Calculations on In₂SeS [No. 160] with PBE+D3(BJ) yield an a-axis length of 3.946 angstrom, a cell parameter along the c axis of 24.42 angstrom, a D_calc of 5.154 g/cm3, an average nearest-neighbor distance of 2.592 angstrom and a mean spacing of neighbouring layers of 8.139 angstrom.

With DFT-LDA, we obtain for rhombohedral In₂O₃ an average volume per atom of 12.6 A^3/atom. In the lab, it shows a volume of 12.61 Å³/atom (diffraction).

Calculations on a neutral Sn self-interstitial (Snᵢ) in Ge₃Sn [No. 156] (32 atoms per supercell) with AM05 yield a DOS within ~0.4 eV of EF of 0.214 states/eV per atom.

With DFT (PBEsol), we obtain for a neutral Ge self-interstitial (Geᵢ) in Ge₃Si₅ [No. 156] (supercell of 32 atoms, under germanium-rich conditions) (remark: doubtful) an E_form of 2.60 eV.

With DFT (PBE), we obtain for the (11-20) surface plane of InAlPAs [No. 160] (4.1 Å slab) a calculated smallest direct gap of 1.990 eV.

Calculations on the (110) surface of Cu [Fm-3m] (19.3 Å film) with DFT (PBE) yield a work function φ of 4.30 eV. In experiments on it, the work function is 4.7 eV (fcc, (110) face).

Calculations on titanium tin oxide (Ti₃SnO₈) [No. 21] with AM05 (remark: doubtful: it includes the strain energy of another functional's geometry) yield a mixing energy relative to SnO₂ and TiO₂ in the I41/amd structure of 20.30 meV per atom.

Calculations on SrZrBi₂ intermetallic [No. 166] with DFT (PBEsol) (remark: without LO-TO splitting) yield a highest phonon wavenumber at q = 0 (without LO–TO splitting) of 160 cm⁻¹.

With MEAM (force field), we obtain for the (111) surface plane of γ′-Ni₃Al [No. 221] (8.1 Å slab) a specific surface energy of 1.65 J/m².

Calculations on a two-dimensional crystal of tungsten telluride (WTe₂) (with +1% equibiaxial strain applied in the sheet plane) with DFT (PBEsol) yield a VBM depth below vacuum of 4.78 eV.

With DFT-LDA, we obtain for Pb₂SeTe [No. 166] an E_form of -0.44 eV atom⁻¹.

Calculations on TiMo₃S₆Se₂ [No. 8] with PET-MAD-S 1.6+D3(BJ) (machine-learned potential) yield a B0 of 42 GPa.